DFT results

[PBE+D3] orthorhombic In2GaAlAs2P2 (Pmm2, #25), 2 + 2 superlattice: directionally averaged hole effective mass (harmonic mean) = 0.153 m_0
[DFT-PBE] monoclinic Ir2Ni2GeSi3 (Pm, #6): mean density of states in a window of roughly ±0.4 eV centred on EF = 0.326 states/eV per atom
[MACE-MPA-0+D3(BJ) (machine-learned potential)] BiSbSe2Te, freestanding sheet: formation enthalpy = -0.22 eV atom⁻¹
[SCAN] MgCu2-type ZrFe2: magnetization M = 1.11 μ_B/atom [observed: saturation moment per atom = 1.07 μB (C15, 4.2 K)]
[r2SCAN+D3(BJ)] bismuth sulfide, freestanding sheet, two layers, turned 180°, S over Bi: VBM depth below vacuum = 6.36 eV
[DFT-r2SCAN] HfScV2Al4Sb4 (C222), 2 + 2 superlattice: mean density of states in a window of roughly ±0.4 eV centred on EF = 0.486 states/eV per atom
[HSE06@PBE] Cs4PdPtC4 (P-3m1), 2 + 2 superlattice: calculated energy band gap = 2.43 eV
[HSE06@PBE] orthorhombic CsSnI2Br (Pmmm, #47): calculated energy band gap = 1.89 eV [observed: CsSnI2Br (phase not stated): optical gap = 1.37 eV (Tauc plot)]
[PET-OMat-S (machine-learned potential)] half-Heusler TiNiGe (F-43m, #216): formation enthalpy = -0.67 eV atom⁻¹
[revPBE] trigonal TaVC (P3m1, #156): cell volume per atom = 12.7 A^3/atom
[DFT-PBEsol] orthorhombic ZrSnSe2S2 (Cmmm, #65), 1 + 1 superlattice: mean density of states in a window of roughly ±0.4 eV centred on EF = 0.179 states/eV per atom
[HSEsol] cadmium fluoride, freestanding sheet, two layers, parallel, F over Cd: calculated direct band gap = 5.504 eV
[DFT-PBE] wurtzite AlSb (P63mc): formation enthalpy = -0.17 eV atom⁻¹ [observed: AlSb (F-43m): formation enthalpy = -50.4 kJ/mol, or -0.261 eV per atom]
[PET-OMAD-S (machine-learned potential)] orthorhombic Ga2AlInP4 (P222, #16), 3 + 3 superlattice: cell volume per atom = 21.4 A^3/atom
[vdW-DF-cx] Bi2SeTe2, freestanding sheet, two layers, turned 180°, Te over Se: calculated direct band gap = 0.685 eV
[DFT-PBE] InAlN2 (P3m1): cell parameter a = 3.336 Å, unit-cell parameter c = 5.494 Å, D_calc = 5.324 g/cc, nearest-neighbor distance averaged over all atoms = 1.969 Å, average nearest-neighbor distance around Al (CN = 4) = 1.973 Å